## Ba<sub>3</sub>W<sub>2</sub>O<sub>9</sub> (barium tungsten oxide) in R-3c, no. 167, Ir dopant on a W site (IrW), substitution level 1/4
mBJ results
net μ<sub>spin</sub> per cell: 3 μ_B
highest spin moment of any atom: 1.549 μ_B

## 3R β-CuCNS in R3m, Se substituting for S, 1 in 8
HSE06 results
computed largest energy gap near the Fermi level: 3.435 eV
computed E<sub>LUMO</sub> − E<sub>HOMO</sub>: 3.435 eV
expt.: undoped CuCNS (beta, hexagonal (rhombohedral), R3m): band gap 3.6 eV (powder, UV-visible absorption)

## Ca1 Fe2 P1 Si1 in I4mm, no. 107, (100) surface, thickness t = 3.9 Å
HSE06 results
remark: doubtful: it includes the strain energy of another functional's geometry
surface energy: 0.66 J/m2

## Sc3 Se2 Te2 in P-1, no. 2
HISS results
density of states within about 0.4 eV of the Fermi energy: 0.268 states/eV per atom

## S5 Se1 Te2 Zn8 in P3m1, no. 156, neutral Zn vacancy defect (VZn) (site 3 of 8), relative to the pure elements, supercell of 48 atoms
optB86b-vdW results
remark: doubtful: it includes the strain energy of another functional's geometry
E<sub>f</sub>: 2.49 eV

## intermetallic Ta<sub>4</sub>Mn in I4/m, no. 87, (100) surface, thickness t = 10.8 Å
HSE06 results
density of states within about 0.2 eV of the Fermi energy: 0.602 states/eV per atom

## ScInGaN<sub>3</sub> (scandium indium gallium nitride) in C2/m, no. 12, Cd dopant on a Ga site (CdGa) (site 1 of 2), substitution level 1/4
mTASK results
computed largest energy gap near the Fermi level: 1.957 eV
computed E<sub>LUMO</sub> − E<sub>HOMO</sub>: 0.000 eV

## Ge3 Si8 Sn3 in P1, no. 1, neutral Sn self-interstitial (Sn<sub>i</sub>), supercell of 42 atoms
SG4 results
density of states within about 0.4 eV of the Fermi energy: 0.145 states/eV per atom

## Ni5Al2Ge in C2/m, Zn substituting for Al, 1 in 8
r2SCAN results
cell length a: 5.214 angstrom
b: 5.213 angstrom
c-axis lattice parameter: 7.204 angstrom
average distance from the impurity site to the 12 nearest atoms: 2.532 angstrom
change in cell volume per atom: -0.174 %

## trigonal lutetium(III) hydride
r2SCAN+D3(BJ)-ATM+SOC results
heat of formation: -0.72 eV atom⁻¹

## Ca3Cu2Zn2P4 in P-3m1, neutral Ca-on-Zn antisite, 44-atom cell, from the pure elements
PET-OMat-S (machine-learned potential) results
E<sub>f</sub>: -0.18 eV

## Sr<sub>2</sub>Ag<sub>2</sub>ZrS<sub>5</sub> (strontium silver zirconium sulfide) in C2/m, no. 12, (010) surface, thickness t = 7.7 Å
TASK results
ionization potential: 5.52 eV

## intermetallic MgAg<sub>3</sub> in P6<sub>3</sub>/mmc, no. 194, (0001) surface, thickness t = 7.1 Å
PBEsol results
surface energy: 0.98 J/m2

## Mg1 Se2 Te1 Zn2 in Imm2, no. 44, Au dopant on a Mg site (AuMg), substitution level 1/5
HSE06 results
cell length a: 4.094 angstrom
b: 12.71 angstrom
c-axis lattice parameter: 6.011 angstrom
average distance from the impurity site to the 4 nearest atoms: 2.654 angstrom
change in cell volume per atom: -0.547 %

## Cd5 Hg1 S2 Se4 in P1, no. 1
BLYP results
remark: doubtful: it includes the strain energy of another functional's geometry
enthalpy of mixing ΔH<sub>mix</sub> from the Cc end members Cd<sub>3</sub>SSe<sub>2</sub> and Hg<sub>3</sub>SSe<sub>2</sub>: 2.866 meV atom⁻¹

## hexagonal cesium trichlorovanadate(II)
PBEsol results
remark: not the ground state
volume per atom: 25.8 A^3/atom
expt.: volume 26.79 Å³/atom (diffraction)

## Hg1 Se2 Te1 in C2/m, no. 12
HSEsol results
effective mass of electrons: 0.24 m₀

## SrV<sub>2</sub>O<sub>5</sub> (strontium vanadium oxide) in P2<sub>1</sub>/m, no. 11, Na dopant on a Sr site (Na<sub>Sr</sub>), substitution level 1/4
r2SCAN+rVV10 results
remark: doubtful
net μ<sub>spin</sub> per cell: 0.010 μ_B
highest spin moment of any atom: 0.759 μ_B

## intermetallic Hf<sub>3</sub>Cu in P4/mmm, no. 123
HSE06 results
density of states within about 0.4 eV of the Fermi energy: 0.695 states/eV per atom

## MgCu5Ga2 in P4/mmm
HSE06 results
density of states within about 0.4 eV of the Fermi energy: 0.208 states/eV per atom

## BaCaCuO<sub>3</sub> (barium calcium copper oxide) in P-1, no. 2, Pb dopant on a Ba site (PbBa), substitution level 1/6
HSE06 results
density of states within about 0.4 eV of the Fermi energy: 0.093 states/eV per atom

## laitakarite (Bi<sub>4</sub>Se<sub>3</sub>) in R-3m, no. 166, Ag dopant on a Bi site (AgBi) (3-fold site), substitution level 1/16
vdW-DF-cx results
computed E<sub>LUMO</sub> − E<sub>HOMO</sub>: 0.000 eV

## Lu<sub>2</sub>ScAlO<sub>6</sub> (lutetium scandium aluminum oxide) in R3, no. 146, neutral O self-interstitial (O<sub>i</sub>), relative to the pure elements, supercell of 40 atoms
PBEsol results
E<sub>f</sub>: 0.50 eV

## Ca4RhAg3 in R-3m, Fe substituting for Rh, 1 in 4
PBEsol results
remark: doubtful
substitutional energy: 2.37 eV